Simulation summary

Crystal  Space group  Case  measured  Method  Remark  Highest zone-center phonon [cm-1]
ZnCoO₂  P3m1  -  -  PET-OMat-S (machine-learned potential)  not the ground state; without LO-TO splitting  517
SrCdZnAs2  P3m1  +3% biaxial strain in the (0001) plane  -  PBEsol+U  without LO-TO splitting  181
fluorite-type CoSi₂  -  -  -  GGA-PBE  without LO-TO splitting  330
InScSe3  P63/mmc  -  -  MACE-MPA-0 (machine-learned potential)  without LO-TO splitting  287
cubic ZrMgF₆  -  at 10 GPa  -  GGA-PBE  without LO-TO splitting  731
SnMgN₂  P3m1  (0001) in-plane biaxial strain of -1%  -  WC  without LO-TO splitting  652
ordered GaTe₀.₂₅Se₀.₂₅S₀.₅  P3m1  -  -  PBE+D3(BJ)  without LO-TO splitting  328
2H-WSe2  P63/mmc  +2% biaxial strain in the (0001) plane  unstrained WSe2 (P63/mmc): highest zone-centre phonon = 310 cm⁻¹ (resonant Raman scattering)  LDA  without LO-TO splitting  305
NiCo₂RuSi₈  Cm  -  -  PET-OMat-S (machine-learned potential)  without LO-TO splitting  359
Ti₂YCsO₆  P4/mmm  -  -  SevenNet-0 (machine-learned potential)  without LO-TO splitting  755
BiBaLi  P6̄2m  -  -  PBE+D3  without LO-TO splitting  252
In2SeS  P-6m2  -  -  PET-OMat-S+D3(BJ) (machine-learned potential)  without LO-TO splitting  271
cubic antiperovskite Ba₃NAs  -  uniaxial [111] strain of +1%, laterally clamped  -  GGA-PBEsol  without LO-TO splitting  117
TaMoTe4  Pm  -  -  vdW-DF-cx  without LO-TO splitting  253
hexagonal NiS  -  under uniaxial strain of +2% in the [11̄00] direction  unstrained NiS (R3m): highest zone-centre phonon = 370 cm⁻¹ (Raman)  GGA-PBEsol  without LO-TO splitting  290
InAlAsSb  Pmm2  +2.4% biaxial strain in the (001) plane  -  PET-MAD-S 1.6 (machine-learned potential)  without LO-TO splitting  315
AlBNSb  P6̄m2  using the AlBNAs cell parameters  -  rVV10  doubtful: it relaxed to a cell whose proportions differ from the given one's by over 8%; without LO-TO splitting  1140
AgCoRu₂  Pmmm  -  -  MACE-MPA-0 (machine-learned potential)  without LO-TO splitting  194
KAlTe2  P3m1  -  -  SevenNet-0 (machine-learned potential)  without LO-TO splitting  335
ordered InBr₀.₂₅Cl₀.₂₅I₀.₅  Cm  at 1.5 GPa  -  GGA-PBEsol  without LO-TO splitting  122
fluorite-type ScH2  Fm-3m  +2% biaxial strain in the (001) plane  -  PET-OMAD-S (machine-learned potential)  without LO-TO splitting  1168
ordered In₀.₅Al₀.₅Sb  R3m  -  -  GGA-PBEsol  without LO-TO splitting  307
PbCu₂GeS₄  I4̄  (001) in-plane biaxial strain of +1.2%  -  PET-MAD-S 1.6 (machine-learned potential)  without LO-TO splitting  330
Al4P3As  Amm2  -  -  PET-OMAD-S (machine-learned potential)  without LO-TO splitting  422
WSnO₅  Pmn2₁  -  -  PET-OMat-S (machine-learned potential)  doubtful; without LO-TO splitting  929
wurtzite InP  P6₃mc  -  InP (zinc blende, F-43m): highest zone-centre phonon = 305 cm⁻¹ (single crystal, 300 K, Raman scattering)  GGA-PBE  without LO-TO splitting  314
ordered Cd₀.₅Hg₀.₅Cl₀.₇₅I₁.₂₅  Pmm2  -  -  PET-OMAD-S+D3(BJ) (machine-learned potential)  doubtful: it relaxed to a cell whose proportions differ from the given one's by over 8%; without LO-TO splitting  271
Al₂InSb₃  P3m1  under uniaxial strain of +1% in the [11̄00] direction  -  GGA-PBE  without LO-TO splitting  307
B₂NAs  P6̄m2  -  -  GFN1-xTB (tight binding)  doubtful: it relaxed to a cell whose proportions differ from the given one's by over 8%; without LO-TO splitting  1300
wurtzite CdS  -  -  CdS (F-43m): highest zone-centre phonon = 246 cm⁻¹ (film, 4.1 nm, 100 K, in situ resonant Raman)  GGA-PBEsol  without LO-TO splitting  295
Co5Pt2Cu  P3m1  -  -  PET-OMat-S (machine-learned potential)  without LO-TO splitting  283
PbZnTe2  R-3m  -  -  MACE-MPA-0 (machine-learned potential)  without LO-TO splitting  112